MoReS₄, sheet, at the lattice parameters of MoReSe₄ / DFT (r2SCAN) / workfunction: 4.63 eV
B11 TiAg / DFT (PBE) / V/N: 17.5 A^3/atom [observed: TiAg (P4/mmm): volume 17.17 Å³/atom (diffraction)]
Cd2ZnCl6, sheet, +2.4% biaxial strain in its plane / SevenNet-0 (machine-learned potential) / strain energy: 6.341 meV atom⁻¹ / mean in-plane 2D stress (positive = tensile): 0.962 N/m
tetragonal NiTa₅Sb₉ (#85) / DFT (PBE) / maximum local spin moment: 0.000 μB